First-principles data

Compound, Symmetry, System, Theory, Remark, Result, measured
Cu2InAlS4, I-42m, using the Cu2GaAlS4 cell parameters, HSE12s, -, theoretical band gap 2.35 eV, -
CsSiS3, P-1, "+1.5% uniaxial strain along [100], other dimensions held", DFT (PBEsol), -, total energy per atom referenced to zero strain 1.771 meV atom⁻¹; uniaxial stress σ (positive in tension) 1.362 GPa, -
HfNbZn6, P4/mmm, -, HSE06 hybrid DFT, -, mean atomic volume 15.8 A^3/atom, -
Cd2Al2Se5, P-3m1, -, rVV10, -, softest optical mode frequency at q = 0 (negative if unstable) 33.16 cm⁻¹, -
HfNbC2, P-6m2, -, PBEsol+DMFT, -, maximum dynamically screened moment of a d shell in the paramagnetic state 0.027 μ_B; maximum instantaneous local moment of a d shell 1.659 μ_B; ratio of the quasiparticle effective mass to the band mass 1.046, -
Ba4TeSI2, P2/m, -, r2SCAN meta-GGA, -, lattice parameter a 8.364 Å; unit-cell edge length b 4.788 Å; lattice parameter c 8.557 Å; ρ 4.926 g/cm³; ⟨d_NN⟩ 3.316 Å; lattice angle β of the conventional cell 108.7 deg, -
GaAl2SbP2, Cm, -, r2SCAN meta-GGA, doubtful, harmonic average of the effective mass of holes over crystal directions 0.389 m_e, -
HfAuCd2, F-43m, -, HSE06 hybrid DFT, -, D(E) averaged from about 0.2 eV below to about 0.2 eV above E_F 0.351 states/eV per atom; average Fermi velocity 6.994 10⁵ m/s; arithmetic mean of the Voigt and Reuss shear moduli 31.37 GPa; E_Hill 86.00 GPa; C11 124.9 GPa; C12 104.0 GPa, -
MgHgS2, C2/m, -, r²SCAN-L, -, m_e* 0.45 m_e, -
CsLuSTe, R3m, -, r2SCAN meta-GGA, without LO-TO splitting, highest phonon wavenumber at q = 0 (without LO–TO splitting) 227 cm⁻¹, -
CdSiF6, Fm-3m, -, AM05, -, m_e* 0.55 m_e, -
LuScGe2O7, C2, -, r²SCAN+D3(BJ), -, average high-frequency dielectric constant 3.480; long-wavelength refractive index n_∞ averaged over polarisation directions 1.865, -
β-Ga2Se3, -, (010) in-plane biaxial strain of +4.5%, r2SCAN meta-GGA, -, lattice parameter a 7.026 Å; unit-cell edge length b 11.59 Å; lattice parameter c 6.995 Å; ρ 4.633 g/cm³; ⟨d_NN⟩ 2.399 Å; smallest first-neighbour distance of selenium 2.352 Å, "Ga2Se3 (Cc): a = 6.661, b = 11.652, c = 6.649 Å (X-ray powder diffraction, on the paper's own axes)"
Y6Co4NiPd, I4/mmm, -2.4% uniaxial strain along [100], PET-OMat-S (machine-learned potential), -, total energy per atom referenced to zero strain 3.124 meV atom⁻¹; uniaxial stress σ (positive in tension) -2.131 GPa, -
CaFeBiHfO6, R3, -, DFT (PBEsol), not the ground state, incompressibility 138 GPa, -
AgBiO2, C2/m, -, SevenNet-0 (machine-learned potential), -, ΔH_f -0.83 eV atom⁻¹, -
Ti4InGeN2, P-6m2, -, DFT (PBEsol), without LO-TO splitting, highest phonon wavenumber at q = 0 (without LO–TO splitting) 600 cm⁻¹, -
In3AlAs2P2, Pmm2, -, AM05, -, excess enthalpy over a mechanical mixture of Pmm2 In3AlP4 and Pmm2 In3AlAs4 5.106 meV atom⁻¹, -
ScGaAlN3, I4mm, -, TASK, -, theoretical lowest direct band-gap energy E_dir 1.683 eV, -
Sn2SiC3, Imm2, -, HSE06 hybrid DFT, -, m_e* 0.29 m_e, -
SrAlSi, Cmcm, -, DFT (PBEsol), -, EPC constant λ 0.476; electron mean free path λ (300 K) 5.663 nm, -
MoNi2P2, P-3m1, -, HSE06 hybrid DFT, -, softest optical mode frequency at q = 0 (negative if unstable) 149.4 cm⁻¹, -
Pd2Te, P63/mmc, -, DFT (PBEsol), -, ΔH_f -0.24 eV atom⁻¹, -
CsPdO6Cl, P312, -, HSE06 hybrid DFT, -, theoretical band gap 3.30 eV, -